crystal  space group  system  method  remark  result  experiment
Hf3Nb5Ru4  I4/mmm, #139  -1% [001] uniaxial strain  r2SCAN  -  lattice constant a 4.522 Å; lattice constant c 20.22 Å; density 11.28 g/cm³; mean distance to the nearest neighbour 2.790 Å; shortest distance from Nb to its first shell of neighbours 2.756 Å; longest distance from Nb to its first shell of neighbours 3.198 Å  -
V4Pt  R-3m, #166  -  r2SCAN  -  lattice constant a 4.231 Å; lattice constant c 13.03 Å; density 9.833 g/cm³; mean distance to the nearest neighbour 2.515 Å  -
ordered Hf0.25Zr0.5Ti0.25O2  I-42m, #121  -1% isotropic strain within the (001) plane  HSE06  -  lattice constant a 4.971 Å; lattice constant c 10.48 Å; density 6.886 g/cm³; mean distance to the nearest neighbour 1.962 Å; shortest distance from Hf to its first shell of neighbours 2.168 Å; longest distance from Hf to its first shell of neighbours 2.196 Å  -
SnVAsO6  P312, #149  -  r2SCAN  not the ground state  lattice constant a 4.955 Å; lattice constant c 4.402 Å; density 6.041 g/cm³; mean distance to the nearest neighbour 1.889 Å  -
Pb4CdSe5  R-3m, #166  -  PBEsol  -  lattice constant a 4.251 Å; lattice constant c 51.91 Å; density 8.192 g/cm³; mean distance to the nearest neighbour 2.983 Å  -
AgAsO3  C2/m  -  r2SCAN  -  lattice constant a 4.998 Å; lattice constant b 8.442 Å; lattice constant c 6.242 Å; density 6.291 g/cm³; mean distance to the nearest neighbour 1.933 Å; β of the conventional cell 112.3 °  -
MgPb2SnSe4  C2/m, #12  -  PBEsol  -  lattice constant a 13.93 Å; lattice constant b 4.173 Å; lattice constant c 7.252 Å; density 6.988 g/cm³; mean distance to the nearest neighbour 2.863 Å; β of the conventional cell 100.1 °  -
6H-ZnS  P63mc  -  r2SCAN  -  lattice constant a 3.809 Å; lattice constant c 18.69 Å; density 4.134 g/cm³; mean distance to the nearest neighbour 2.333 Å  a = 3.82, c = 18.72 Å (6H), density 4.099 g/cm³ (6H)
Pb4SnSTe4  R-3m, #166  -1% isotropic strain within the (10-10) plane  HSE06  -  lattice constant a 4.524 Å; lattice constant c 54.64 Å; density 7.739 g/cm³; mean distance to the nearest neighbour 3.139 Å; shortest distance from S to its first shell of neighbours 3.014 Å; longest distance from S to its first shell of neighbours 3.055 Å  -
B3P2Sb  P3m1, #156  -  r2SCAN  -  lattice constant a 3.387 Å; lattice constant c 16.63 Å; density 4.347 g/cm³; mean distance to the nearest neighbour 2.010 Å  -
WTi2SiC4  P3m1, #156  -  r2SCAN  -  lattice constant a 3.241 Å; lattice constant c 10.84 Å; density 5.987 g/cm³; mean distance to the nearest neighbour 1.961 Å  -
MnTe  F-43m, #216  -  r2SCAN  -  lattice constant a 6.380 Å; density 4.668 g/cm³; mean distance to the nearest neighbour 2.763 Å  a = 6.338 Å (α, zinc blende, 298 K); MnTe (hexagonal, P63/mmc): density 6 g/cm³ (298 K)
NiAu3  C2/m  -  PBEsol  -  lattice constant a 4.901 Å; lattice constant b 2.830 Å; lattice constant c 9.089 Å; density 17.40 g/cm³; mean distance to the nearest neighbour 2.671 Å; mean distance from Ni to its 12 nearest neighbours 2.725 Å  -
Hf2N  P4_2/mnm, #136  -  r2SCAN  -  lattice constant a 5.327 Å; lattice constant c 3.249 Å; density 13.37 g/cm³; mean distance to the nearest neighbour 2.226 Å; mean distance from Hf to its 3 nearest neighbours 2.234 Å  -
ordered Sn0.125Ge0.125Si0.75  P-42m, #111  -  r2SCAN  -  lattice constant a 5.604 Å; lattice constant c 5.611 Å; density 3.391 g/cm³; mean distance to the nearest neighbour 2.406 Å; shortest distance from Ge to its first shell of neighbours 2.420 Å; longest distance from Ge to its first shell of neighbours 2.420 Å  -
TaNO  C2/m, #12  +2.4% isotropic strain within the (100) plane  r2SCAN  -  lattice constant a 12.85 Å; lattice constant b 3.950 Å; lattice constant c 6.883 Å; density 8.486 g/cm³; mean distance to the nearest neighbour 1.953 Å; shortest distance from N to its first shell of neighbours 1.898 Å  TaNO (C2/m): a = 12.931, b = 3.874, c = 6.698 Å (powder X-ray diffraction, on the paper's own axes)
ordered Ga0.25Al0.75P0.25As0.75  Cm, #8  -  HSE06  -  lattice constant a 13.20 Å; lattice constant b 3.982 Å; lattice constant c 6.894 Å; density 3.783 g/cm³; mean distance to the nearest neighbour 2.416 Å; β of the conventional cell 100.1 °  -
Ba2WO5  Pnma, #62  +1% [001] uniaxial strain  r2SCAN  -  lattice constant a 7.397 Å; lattice constant b 5.721 Å; lattice constant c 11.65 Å; density 7.255 g/cm³; mean distance to the nearest neighbour 2.097 Å; shortest distance from O to its first shell of neighbours 1.835 Å  Ba2WO5 (Pnma): a = 7.383, b = 5.714, c = 11.47 Å (single crystal, single-crystal X-ray diffraction, on the paper's own axes)
LiAg3ZrSe4  P-43m, #215  -  r2SCAN  -  lattice constant a 6.192 Å; density 5.160 g/cm³; mean distance to the nearest neighbour 2.628 Å  -
CaYPt2  P4/mmm, #123  -1.5% [001] uniaxial strain  r2SCAN  -  lattice constant a 3.498 Å; lattice constant c 6.866 Å; density 10.26 g/cm³; mean distance to the nearest neighbour 2.980 Å; shortest distance from Pt to its first shell of neighbours 2.947 Å; longest distance from Pt to its first shell of neighbours 3.659 Å  -
MgGeSb2  I-42d, #122  -  HSE06  -  lattice constant a 6.423 Å; lattice constant c 12.15 Å; density 4.511 g/cm³; mean distance to the nearest neighbour 2.692 Å; mean distance from Ge to its 4 nearest neighbours 2.650 Å  -
Ti6Ga2C  P4/mmm, #123  +2% [001] uniaxial strain  r2SCAN  -  lattice constant a 4.106 Å; lattice constant c 8.139 Å; density 5.309 g/cm³; mean distance to the nearest neighbour 2.426 Å; shortest distance from C to its first shell of neighbours 2.053 Å; longest distance from C to its first shell of neighbours 2.133 Å  -
Si2CSn  Fmm2, #42  +3% isotropic strain within the (010) plane  r2SCAN  -  lattice constant a 3.788 Å; lattice constant b 8.812 Å; lattice constant c 9.341 Å; density 3.981 g/cm³; mean distance to the nearest neighbour 2.016 Å; shortest distance from Sn to its first shell of neighbours 2.281 Å  -
Hf4ZrN4  I4/m, #87  -  PBEsol  -  lattice constant a 7.145 Å; lattice constant c 4.496 Å; density 12.46 g/cm³; mean distance to the nearest neighbour 2.192 Å  -